Simulation summary

crystal	space group	system	theory	remark	result	measured
TiHfSc<sub>7</sub>NaN<sub>10</sub>	R3m	-	DFT (LDA)	-	calculated band gap 0.00 eV	-
K$_2$Zr$_3$Pd$_9$P$_7$	P$\bar{6}$, no. 174	-	r²SCAN+rVV10	-	formation energy -0.84 eV/atom	-
CuBe$_4$CoO$_6$(11$\bar{2}$0) surface	P6$_3$/mmc, no. 194	no spin	r²SCAN+U	-	ionization potential 5.33 eV	-
Li3Ga2N3	P3m1	(0001) surface	DFT-r2SCAN	may be polar	surface energy 0.93 J/m2	-
VRu$_3$Ir$_3$(21$\bar{3}$1) surface	P6$_3$/m, no. 176	-	DFT-r2SCAN	-	surface energy 3.15 J/m2	-
Rb2LiLaH6	Fm-3m	-	an estimate of Ce³⁺'s light (r²SCAN+U ΔSCF and a learned potential's force constants)	-	estimated Stokes shift of Ce³⁺ 0.22 eV; estimated width of each of Ce³⁺'s two emission bands at 300 K 284 meV	-
AgAu$_2$TaTe$_4$	P$\bar{4}$2c, no. 112	-	r²SCAN+rVV10	-	formation energy -0.20 eV/atom	-
BaPd(21$\bar{3}$0) surface	P6$_3$/mmc, no. 194	-	DFT-PBEsol	-	surface energy 0.64 J/m2	-
Ca$_2$Ir$_2$Sn	C2/c, no. 15	neutral V$_{\mathrm{Ca}}$ defect, Ca-rich	DFT-r2SCAN	-	formation energy 3.52 eV	-
ordered In$_{0.25}$Ga$_{0.75}$As	P$\bar{4}$3m, no. 215	-	r²SCAN+rVV10	-	shear modulus 41 GPa; Young's modulus 103 GPa	-
CsBa3Ir6O19	R3	-	DFT-r2SCAN	-	largest atomic moment 0.41 μB; magnetisation 0.00 T; size of the spin polarisation at Fermi level 0.00 %; lead of parallel spins over the best other order -8 meV per magnetic atom	-
Co$_6$Ta$_2$Mo$_2$O$_{17}$	R32, no. 155	scheme: MBD-FI, parts: layers	HSE06+TS (on r²SCAN+U+rVV10's structures, with its gain from restacking)	-	exfoliation energy in HSE06+TS 37.0 meV/Å²	-
ordered TaGa$_{2.5}$Al$_{0.5}$(112) surface	P$\bar{4}$m2, no. 115	-	DFT-r2SCAN	-	adsorption energy of whole CH4 in r2SCAN -0.15 eV	-
IrSn3	Cmce	(100) surface	DFT-r2SCAN	-	work function 4.72 eV	-
Pt3CuBe4	Im-3m	(211) surface	DFT-r2SCAN	-	surface energy 1.89 J/m2	-
MoZn4In8Sn3Sb16	P-4m2	(001) surface	r²SCAN+rVV10	-	surface energy 0.88 J/m2	-
Cu4Te5S	Pmmn	(021) surface	DFT-r2SCAN	-	work function 4.89 eV	-
InGeAsS	P6$_3$mc, no. 186	-	DFT-HSE06	-	calculated band gap 1.24 eV	-
GeSbSe	C2/m, no. 12	-	r²SCAN+rVV10	-	density 5.33 g/cm³; energy above competing phases 65 meV/atom; cohesive energy 3.27 eV/atom	-
BiAuTe(100) surface	P2$_1$3, no. 198	-	DFT-r2SCAN	-	surface energy 0.28 J/m2	-
Rb$_2$CaSiO$_4$	I$\bar{4}$, no. 82	start: r²SCAN	G₀W₀@r²SCAN	-	least direct gap by G0W0 from r2SCAN 6.35 eV; excess of the least direct gap over the band gap by G0W0 from r2SCAN 0.00 eV	-
Y$_3$AlO$_6$(110) surface	Cmc2$_1$, no. 36	-	band alignment in G0W0 (on r²SCAN's bands)	-	ionisation energy by G0W0 at the most stable face 6.81 eV; electron affinity by G0W0 at the most stable face 0.03 eV	-
Mg$_2$As$_2$O$_7$	P2$_1$/c, no. 14	-	DFT-r2SCAN	-	volume 11.8 Å³/atom	Mg2As2O7 (C2/m): volume = 11.77 Å³/atom (diffraction)
HfNI	Pmmn, no. 59	start: r²SCAN	G₀W₀@r²SCAN	-	least direct gap by G0W0 from r2SCAN 3.35 eV; excess of the least direct gap over the band gap by G0W0 from r2SCAN 0.00 eV	-